First-principles data

compound; symmetry; system; functional; result; experiment
Pa2BeB10; I4/mmm; -; r2SCAN; "highest zone-centre vibrational wavenumber excluding the longitudinal-optical (LO) shift 1284 cm⁻¹; lowest optical phonon frequency 80 cm⁻¹; root-mean-square vibrational frequency 640 cm⁻¹"; -
molybdenum oxide tetrafluoride; P4/n; -; r2SCAN; "highest zone-centre vibrational wavenumber excluding the longitudinal-optical (LO) shift 973 cm⁻¹; frequency of the most intense Raman mode in the 700–1400 cm⁻¹ range 969 cm⁻¹; absolute Raman efficiency of the dominant line in the 700–1400 cm⁻¹ window 341.5 10⁻⁹ per cm and steradian; integrated intensity of the strongest Raman peak between 700 and 1400 cm⁻¹ relative to the whole spectrum 58 %; total Raman scattering efficiency in the 700–1400 cm⁻¹ range (excluding LO modes) 423.7 10⁻⁹ per cm and steradian"; -
Ti3N5; P4/nmm; -; r2SCAN; "highest zone-centre vibrational wavenumber excluding the longitudinal-optical (LO) shift 2112 cm⁻¹; lowest optical phonon frequency 42 cm⁻¹; root-mean-square vibrational frequency 566 cm⁻¹"; -
SrNi2Sb4; I4/mmm; -; r2SCAN; "highest zone-centre vibrational wavenumber excluding the longitudinal-optical (LO) shift 228 cm⁻¹; lowest optical phonon frequency 32 cm⁻¹; frequency of Sr vibrating in phase with its periodic images 70 cm⁻¹"; -
LN; Pna21; -; r2SCAN; "highest zone-centre vibrational wavenumber excluding the longitudinal-optical (LO) shift 894 cm⁻¹; absolute Raman efficiency of the dominant line in the 120–400 cm⁻¹ window 1103.3 10⁻⁹ per cm and steradian; integrated intensity of the strongest Raman peak between 120 and 400 cm⁻¹ relative to the whole spectrum 17 %; total Raman scattering efficiency in the 120–400 cm⁻¹ range (excluding LO modes) 3955.4 10⁻⁹ per cm and steradian"; LiNbO3 (R-3): highest zone-centre phonon 738 cm⁻¹ (powder, Raman scattering)
Sc2Pt6Zn11; R-3m; -; r2SCAN; "highest zone-centre vibrational wavenumber excluding the longitudinal-optical (LO) shift 291 cm⁻¹; lowest optical phonon frequency 27 cm⁻¹; frequency of Sc vibrating in phase with its periodic images 158 cm⁻¹"; -
Cu3Co2AlO6; P63/mcm; -; r²SCAN+U; "highest zone-centre vibrational wavenumber excluding the longitudinal-optical (LO) shift 769 cm⁻¹; strongest IR peak intensity normalized to the sum of all IR intensities 48 %; IR intensity of the strongest mode 2492 km/mol per formula unit; volume-normalized sum of all IR mode intensities 43.79 km/mol per Å³; position of the strongest IR band 587 cm⁻¹"; -
Bi(IO3)(SeO4); P21/c; window: 700 1400; r²SCAN+rVV10; highest zone-centre vibrational wavenumber excluding the longitudinal-optical (LO) shift 905 cm⁻¹; -
ScCo2B2; I4/mmm; -; r2SCAN; "highest zone-centre vibrational wavenumber excluding the longitudinal-optical (LO) shift 596 cm⁻¹; lowest optical phonon frequency 230 cm⁻¹; root-mean-square vibrational frequency 391 cm⁻¹"; -
silicon dioxide; C2/c; -; r2SCAN; "highest zone-centre vibrational wavenumber excluding the longitudinal-optical (LO) shift 1237 cm⁻¹; intensity of the strongest IR band in the 770–1250 cm⁻¹ region relative to the total IR intensity at all frequencies 15 %; I_IR of the most intense line in the range 770–1250 cm⁻¹ 392 km/mol per formula unit; total IR intensity per unit volume between 770 and 1250 cm⁻¹ 56.02 km/mol per Å³; ν of the strongest IR band within 770–1250 cm⁻¹ 1099 cm⁻¹"; SiO2 (rutile (stishovite), P42/mnm): highest zone-centre phonon 967 cm⁻¹ (Raman scattering)
Ni3MnO4; Pm-3m; -; r²SCAN+U; "highest zone-centre vibrational wavenumber excluding the longitudinal-optical (LO) shift 509 cm⁻¹; strongest IR peak intensity normalized to the sum of all IR intensities 91 %; IR intensity of the strongest mode 4272 km/mol per formula unit; volume-normalized sum of all IR mode intensities 61.32 km/mol per Å³; position of the strongest IR band 333 cm⁻¹"; -
mercury(I) sulfate; P2/c; -; r²SCAN+rVV10; "highest zone-centre vibrational wavenumber excluding the longitudinal-optical (LO) shift 1184 cm⁻¹; absolute Raman efficiency of the dominant line in the 120–400 cm⁻¹ window 323.6 10⁻⁹ per cm and steradian; integrated intensity of the strongest Raman peak between 120 and 400 cm⁻¹ relative to the whole spectrum 27 %; total Raman scattering efficiency in the 120–400 cm⁻¹ range (excluding LO modes) 693.2 10⁻⁹ per cm and steradian"; -
CoMnO2; I-42d; -; r²SCAN+U; "highest zone-centre vibrational wavenumber excluding the longitudinal-optical (LO) shift 530 cm⁻¹; strongest IR peak intensity normalized to the sum of all IR intensities 60 %; IR intensity of the strongest mode 1219 km/mol per formula unit; volume-normalized sum of all IR mode intensities 40.77 km/mol per Å³; position of the strongest IR band 416 cm⁻¹"; -
Ba3Ti3O6(BO3)2; P-62m; -; r2SCAN; highest zone-centre vibrational wavenumber excluding the longitudinal-optical (LO) shift 1326 cm⁻¹; -
BaPt2As; I41/amd; -; r²SCAN+rVV10; "highest zone-centre vibrational wavenumber excluding the longitudinal-optical (LO) shift 326 cm⁻¹; lowest optical phonon frequency -40 cm⁻¹"; -
Pa2CoB10; Pbam; -; r2SCAN; "highest zone-centre vibrational wavenumber excluding the longitudinal-optical (LO) shift 1265 cm⁻¹; lowest optical phonon frequency 80 cm⁻¹; root-mean-square vibrational frequency 628 cm⁻¹"; -
NaCd14In; Amm2; -; r2SCAN; "highest zone-centre vibrational wavenumber excluding the longitudinal-optical (LO) shift 244 cm⁻¹; lowest optical phonon frequency -13 cm⁻¹"; -
Dy2Ni3B6; Cmmm; -; r2SCAN; "highest zone-centre vibrational wavenumber excluding the longitudinal-optical (LO) shift 939 cm⁻¹; lowest optical phonon frequency 122 cm⁻¹; root-mean-square vibrational frequency 458 cm⁻¹"; -
Pa2NiB10; Pbam; -; r2SCAN; "highest zone-centre vibrational wavenumber excluding the longitudinal-optical (LO) shift 1269 cm⁻¹; lowest optical phonon frequency 84 cm⁻¹; root-mean-square vibrational frequency 624 cm⁻¹"; -
KOsO3; R-3; -; r²SCAN+rVV10; "highest zone-centre vibrational wavenumber excluding the longitudinal-optical (LO) shift 660 cm⁻¹; position of the strongest IR band 489 cm⁻¹; strongest IR peak intensity normalized to the sum of all IR intensities 66 %; IR intensity of the strongest mode 3034 km/mol per formula unit; volume-normalized sum of all IR mode intensities 63.09 km/mol per Å³"; -
silver perrhenate; I41/a; -; r²SCAN+rVV10; "highest zone-centre vibrational wavenumber excluding the longitudinal-optical (LO) shift 955 cm⁻¹; frequency of the most intense Raman mode in the 120–400 cm⁻¹ range 329 cm⁻¹; absolute Raman efficiency of the dominant line in the 120–400 cm⁻¹ window 571.5 10⁻⁹ per cm and steradian; integrated intensity of the strongest Raman peak between 120 and 400 cm⁻¹ relative to the whole spectrum 10 %; total Raman scattering efficiency in the 120–400 cm⁻¹ range (excluding LO modes) 1384.3 10⁻⁹ per cm and steradian"; highest zone-centre phonon 943 cm⁻¹ (powder, Raman)
selenium(IV) oxide; Pna21; -; r²SCAN+rVV10; "highest zone-centre vibrational wavenumber excluding the longitudinal-optical (LO) shift 987 cm⁻¹; frequency of the most intense Raman mode in the 700–1400 cm⁻¹ range 926 cm⁻¹; absolute Raman efficiency of the dominant line in the 700–1400 cm⁻¹ window 915.1 10⁻⁹ per cm and steradian; integrated intensity of the strongest Raman peak between 700 and 1400 cm⁻¹ relative to the whole spectrum 36 %; total Raman scattering efficiency in the 700–1400 cm⁻¹ range (excluding LO modes) 989.8 10⁻⁹ per cm and steradian"; -
beryllium molybdate; P3121; -; r2SCAN; "highest zone-centre vibrational wavenumber excluding the longitudinal-optical (LO) shift 1027 cm⁻¹; frequency of the most intense Raman mode in the 700–1400 cm⁻¹ range 1008 cm⁻¹; absolute Raman efficiency of the dominant line in the 700–1400 cm⁻¹ window 298.4 10⁻⁹ per cm and steradian; integrated intensity of the strongest Raman peak between 700 and 1400 cm⁻¹ relative to the whole spectrum 46 %; total Raman scattering efficiency in the 700–1400 cm⁻¹ range (excluding LO modes) 389.2 10⁻⁹ per cm and steradian"; -
LiLa2Lu5Pd4; P4/mmm; -; r2SCAN; "highest zone-centre vibrational wavenumber excluding the longitudinal-optical (LO) shift 275 cm⁻¹; lowest optical phonon frequency 22 cm⁻¹; frequency of La vibrating in phase with its periodic images 62 cm⁻¹"; -